Simulation summary

According to DFT (r2SCAN), Sr_Ba in rhombohedral BaCaPtAl (R3m) (1 in 7) has a lattice constant a of 4.351 Å, a lattice constant c of 24.50 Å, a mean distance from the doped site to its 6 nearest neighbours of 3.320 Å and a change in volume per atom of -0.913 %.
At the PET-OMat-S (machine-learned potential) level, cubic NbC shows a volume of 11.4 Å³/atom. Experiment gives it a volume of 11.16 Å³/atom (diffraction).